| compound | symmetry | system | theory | result | observed |
|---|---|---|---|---|---|
| Cs2SnIClBr2 | Pm | - | PBEsol | lowest optical phonon at the zone centre (negative if imaginary) -105.0 cm⁻¹ | - |
| IrNi5 | C2/m | +0.8% uniaxial strain parallel to [001] | PET-OMat-S (machine-learned potential) | volume 12 Å³/atom | - |
| ScAl2CNO | R-3m | - | MACE-MPA-0+D3(BJ) (machine-learned potential) | formation energy -1.8 eV/atom | - |
| Mn3Pt | P63/mmc | - | HSE06 | calculated band gap 0.0 eV | Mn3Pt (cubic L1_2, Pm-3m): band gap 0 eV (metallic, no gap) |